Calculated properties

When Br substituting for O (next to 1 Te) in gamma-TeO2 in P212121 (1 in 16) is calculated with hybrid DFT (HSE06) (remark: doubtful: two programs disagree under PBEsol), the calculated widest gap near the Fermi level is 1.587 eV. When undoped TeO2 (amorphous) is measured, the optical gap is 3.37 eV.

When ZnInGaSe3Te in P1 is calculated with HISS, the calculated widest gap near the Fermi level is 2.278 eV and the calculated gap between filled and empty levels is 2.278 eV.

When the neutral H_i defect in α-CuH4O4P2 (44-atom cell) is calculated with HISS, the calculated widest gap near the Fermi level is 1.748 eV, the calculated gap between filled and empty levels is 1.370 eV, the net spin moment of the cell is 3 μB and the largest spin moment on one atom is 0.830 μB.

When Nb substituting for V in CaV2O6 in C2/m (1 in 6) is calculated with DFT (r2SCAN), the calculated widest gap near the Fermi level is 3.142 eV and the calculated gap between filled and empty levels is 3.142 eV.

We ran DFT-PBEsol on the neutral Cd_Zn defect (site 1 of 2) in Cd2S2SeZn in No. 8 (24-atom cell) (remark: doubtful: it relaxed to a cell whose proportions differ from the given one's by over 8%) and found that its calculated widest gap near the Fermi level is 0.820 eV and its calculated gap between filled and empty levels is 0.820 eV.

We ran hybrid DFT (HSE06) on the P_Se defect (site 2 of 3) in ordered ZnS0.4Se0.6 in No. 8 (1 in 9) and found that its calculated widest gap near the Fermi level is 2.361 eV and its calculated gap between filled and empty levels is 0.000 eV. Experiment gives ZnS0.4Se0.6 (alloy, F-43m) a band gap of 2.83 eV (film, optical transmittance).

We ran hybrid DFT (HSE06) on the Te_S defect in SnS (stannous sulfide) in No. 11 (1 in 16) and found that its calculated widest gap near the Fermi level is 0.688 eV and its calculated gap between filled and empty levels is 0.688 eV. Experimentally, undoped SnS (Pnma) has a band gap of 1.06 eV (single crystal, XPS and inverse photoemission).

We ran M06-SX on Pb substituting for Sc in Sc4C3 in I-43d (1 in 16) and found that its calculated widest gap near the Fermi level is 0.768 eV, its calculated gap between filled and empty levels is 0.559 eV, its net spin moment of the cell is 1 μB and its largest spin moment on one atom is 0.138 μB.

We ran hybrid DFT (HSE06) on Mg2N3P in No. 36 and found that its calculated widest gap near the Fermi level is 5.095 eV and its calculated gap between filled and empty levels is 5.095 eV. In the lab, it shows a band gap of 5.3 eV (powder, N K-edge X-ray emission and absorption spectroscopy).

We ran hybrid DFT (HSE06) on delafossite CuLaO2 in No. 166 and found that its calculated widest gap near the Fermi level is 3.935 eV and its calculated gap between filled and empty levels is 3.935 eV.

When a neutral Ga-on-In antisite in In2Ga3N5 in Imm2 (30-atom cell) is calculated with DSH, the calculated widest gap near the Fermi level is 2.020 eV and the calculated gap between filled and empty levels is 2.020 eV. Experiment gives In2Ga3N5 (alloy, P63mc) a band gap of 2.05 eV (film, optical transmission).

We ran HLE17 on the neutral V_Mg defect in MgO2Sn in No. 39 (32-atom cell) and found that its calculated widest gap near the Fermi level is 1.722 eV and its calculated gap between filled and empty levels is 0.000 eV.